Within DFT (r2SCAN), Mn$_5$Al$_8$ (I4/m) (no spin) is found to have an atomic volume of 12.9 Å3/atom.

Li$_2$SrGeTe$_4$ (I$\bar{4}$2m) was studied in r2SCAN+rVV10, where its atomic volume equals 30.1 Å3/atom.

Within DFT (r2SCAN), Y$_4$N$_2$Te$_3$ (C2/m) is found to have an atomic volume of 26.3 Å3/atom.

TaS (tantalum monosulfide) (I4$_1$md) was studied in r2SCAN+rVV10, where its atomic volume equals 15.2 Å3/atom.

Within DFT (r2SCAN), Zr$_4$ON$_3$ (Cmmm) is found to have an atomic volume of 12.1 Å3/atom.

NaMn$_4$B$_4$ (P4$_2$/n) was studied in DFT (r2SCAN), where its atomic volume equals 11.1 Å3/atom.

MoO$_3$ (molybdenum trioxide) (P4/nmm) was studied in DFT (r2SCAN), where its atomic volume equals 14.2 Å3/atom. When MoO3 (Pnma) is measured, the volume is 12.68 Å³/atom (293 K, diffraction).

Ba$_3$AgSbO$_6$ (R$\bar{3}$c) was studied in DFT (r2SCAN), where its atomic volume equals 16.9 Å3/atom.

NaYPt$_6$Ag$_2$B$_2$ (P6/mmm) was studied in DFT (r2SCAN), where its atomic volume equals 16.6 Å3/atom.

Within r2SCAN+rVV10, KAl4O2N3 (P-4m2) is found to have an atomic volume of 11.4 Å3/atom.

Within DFT (r2SCAN), Ti$_2$Pd$_2$Pt (Cmcm) is found to have an atomic volume of 15.4 Å3/atom.

Within r2SCANh, NaAcMg$_4$Zn$_{12}$N$_{12}$ (R3) is found to have an atomic volume of 11.8 Å3/atom.

Within hybrid DFT (HSE06), RhSn$_{10}$Ge$_4$SbO$_{32}$ (P1) is found to have an atomic volume of 11.2 Å3/atom.

KBaSr$_8$Cu$_9$P$_9$ (R3m) was studied in r2SCAN+rVV10, where its atomic volume equals 22.1 Å3/atom.

Within r2SCAN+rVV10, V$_2$S$_5$ (vanadium pentasulfide) (P$\bar{3}$m1) is found to have an atomic volume of 20.0 Å3/atom.

Within hybrid DFT (HSE06), LiCu$_3$Ge$_2$O$_6$ (C2/m) is found to have an atomic volume of 10.4 Å3/atom.